Computed values

Nb (niobium), (0 0 1) surface, t_film = 9.8 Å by MS2 (remark: doubtful: it includes the strain energy of another functional's geometry) => surface energy per unit area 2.66 J/m²; vs measured: Nb (Im-3m): mean surface energy 2.1 J/m² (high temperature, near melting point)
KTaO3 (KTO) (space group R-3) by DFT (PBE) => hole conductivity effective mass (directional harmonic mean) 2.264 m₀
CuNiCoMo (space group I-4m2), (1 0 0) surface, t_film = 5.4 Å by AM05 (remark: doubtful: it includes the strain energy of another functional's geometry) => surface energy per unit area 3.11 J/m²
ordered Ni2Zn0.5Cd0.5O4 (space group I-4) by DFT (PBEsol) => E_f -0.95 eV per atom
ordered PtAl0.25Ga1.75 (space group P-43m), substitutional Cd impurity at the Ga site (CdGa) (site 2 of 3), 1 in every 28 substituted by r2SCAN meta-GGA (remark: doubtful) => energy of substitution 0.60 eV
PtK2C2 (space group P-3m1), substitutional P impurity at the C site (PC), 1 in every 12 substituted by r2SCAN meta-GGA => energy of substitution 0.89 eV
In2SbBi (space group P21/m), (0 1 0) surface, t_film = 4.8 Å by DFT (PBEsol) => E_vac − EF 4.20 eV
Ge2BiSbTe5 (space group Cm) by DFT (PBE) => minimum nearest-neighbour distance 2.752 Å
Zn5SSe3Te (space group Imm2), (010) surface, 6.0 Å film by DFT (PBE) => IP 5.11 eV
ordered TiSTe0.25Se0.75 (space group P3m1), 2D form, 3L by r2SCAN+D3(BJ)-ATM+SOC => electronic density of states near the Fermi level (within about 0.2 eV) 0.225 states/eV per atom
ordered Cd0.5Mg0.5S0.5Se0.5 (space group P3m1), (11-20) surface, t_film = 8.3 Å by DFT (PBE) (remark: doubtful: it includes the strain energy of another functional's geometry) => surface energy per unit area 0.41 J/m²
GeSe2 (germanium diselenide) (space group I-42d) by HSE06 hybrid DFT => theoretical Eg^dir 2.600 eV; vs measured: GeSe2 (P21/c): band gap 2.74 eV (at an unstated temperature)
Sn3Hf3N8 (space group R-3m) by PET-OMat-S (machine-learned potential) => mean atomic volume 13.5 Å^3/atom
ordered Cd0.5Hg0.5S (space group P-4m2), substitutional Au impurity at the Cd site (AuCd), 1 in every 8 substituted by r2SCAN meta-GGA => energy of substitution 2.54 eV
Ag3Cu3Sn2 (space group Pm), neutral Sn-on-Ag antisite (site 1 of 3), 32-atom cell, from the pure elements by DFT (PBEsol) => E_form 0.83 eV
ordered Sc0.4In0.2Al0.4N (space group C2/m), (1 1 0) surface, t_film = 5.9 Å by DFT (PBE) => average nearest-neighbor distance 1.930 Å, film thickness measured between the outermost atomic centers 5.348 Å, minimum nearest-neighbour distance 1.856 Å